Simulation summary

BiCuS2 in I-42d, No. 122 by BEEF-vdW → E_f -0.25 eV/atom [expt.: BiCuS2 (Pnma): formation enthalpy = -138.2 kJ/mol, or -0.3581 eV/atom (298 K, EMF)]
Sn3GeTe4 in R3m by PET-MAD-S 1.6 (machine-learned potential) → E_f -0.21 eV/atom
Na2NbO4Tl in I-42m, No. 121, under biaxial strain of +1% in the (110) plane by HSE06 hybrid DFT → length of lattice vector a 5.868 Å, length of lattice vector c 7.961 Å, crystallographic density Dx 4.936 g/cm3, mean nearest-neighbour distance 2.091 Å, shortest bond length from Tl to its first coordination sphere 2.817 Å, maximum distance from Tl to its first-shell neighbors 3.333 Å
Ga3InLa4Zn4 in Pm, No. 6 by HSE06 hybrid DFT → E_f -0.60 eV/atom
Ge2Pt2SeTe in P21, No. 4, -2% axial strain in the [010] direction by r2SCAN meta-GGA → cell volume per atom 19.5 Å^3/atom
MgS6Zn5 in C222, No. 21, lattice parameters set to MgCd5S6 values by PET-MAD-S 1.6 (machine-learned potential) → Hill shear modulus 25.17 GPa, polycrystalline Young's modulus (Hill) 56.64 GPa, Poisson's ratio νH in the Hill approximation 0.125, longitudinal sound velocity vl (polycrystalline) 4.408 km s⁻¹, isotropic aggregate VS 2.885 km s⁻¹, elastic Debye temperature θD 322.4 K
Ga2Te3 in Imm2, No. 44 by HSE06 hybrid DFT → cell volume per atom 32.0 Å^3/atom
Br2ClV in Ama2, No. 40 by HSE06 hybrid DFT (remark: doubtful: it includes the strain energy of another functional's geometry) → E_f -1.43 eV/atom
AsB2P in R3m, No. 160, under biaxial strain of -2.4% in the (10-10) plane by DFT (PBEsol) → εs 9.8
Zr4MoGe3 in I4/mcm by PET-MAD-S 1.6 (machine-learned potential) → lowest optical-branch frequency at the BZ center (negative for an imaginary mode) 79.72 1/cm
Mo5Pd in P4/mmm, No. 123 by PET-OMAD-S (machine-learned potential) → E_f 0.12 eV/atom
Hf4S4Se6Sn in P3m1, No. 156 by LC-ωPBE → computed minimum direct band gap 6.278 eV
FeLa2MnO6 in R-3, No. 148 by DFT (PBEsol) → computed electronic band gap 0.00 eV
FeIr6Cu in P4/mmm, -2.4% uniaxial strain along [110] by r2SCAN meta-GGA → density of states within about 0.2 eV of the Fermi energy 1.004 states/eV per atom, DOS spin polarization near EF 1.72 %, largest local magnetic moment (spin contribution) 3.205 μB, E_strain 10.21 meV/atom, σ (uniaxial, tension positive) -10.14 GPa
Hf3Te2 in I4/mmm, No. 139, +0.75% axial strain in the [100] direction by r2SCAN+D3(BJ) → cell volume per atom 24.7 Å^3/atom
C12H14N2O2Se4 in P21/c, on the lattice of C12H14N2O2S4 by DSH+SOC → computed minimum direct band gap 2.627 eV
AsSU in I4/mmm, No. 139 by PBEsol+SOC (remark: doubtful) → net spin moment 0.49 μ_B/atom [expt.: AsSU (P4/nmm): saturation moment per atom = 0.39 μB (4.2 K, spontaneous moment from easy-axis magnetisation)]
Mg2Pb5Se2Te5 in R3m, No. 160, under biaxial strain of +0.5% in the (0001) plane by HSE06 hybrid DFT → length of lattice vector a 4.427 Å, length of lattice vector c 75.83 Å, crystallographic density Dx 7.277 g/cm3, mean nearest-neighbour distance 3.078 Å, shortest bond length from Se to its first coordination sphere 2.887 Å, maximum distance from Se to its first-shell neighbors 3.141 Å
B6Co21Mn2 in Fm-3m, No. 225 by PET-OMat-S (machine-learned potential) → cell volume per atom 9.6 Å^3/atom
Fe2PtAl3 in P4/mmm, +1% uniaxial strain along [100] by r2SCAN meta-GGA → net spin moment 0.08 μ_B/atom
Cu2CdSiS2Se2 in C2 by HSE06 hybrid DFT → shortest bond length from Se to its first coordination sphere 2.288 Å, maximum distance from Se to its first-shell neighbors 2.652 Å
Al2InP3 in Imm2, No. 44 by r2SCAN meta-GGA → cell volume per atom 22.0 Å^3/atom
PdSb2U in P4/nmm, No. 129 by PBEsol+SOC (remark: not the ground state) → density of states within about 0.2 eV of the Fermi energy 1.418 states/eV per atom, largest local magnetic moment (spin contribution) 1.345 μB, largest single-atom μ_orb (magnitude) 2.450 μB
AlFeSn in I4mm, No. 107 by DFT (PBEsol) (remark: doubtful) → length of lattice vector c 8.467 Å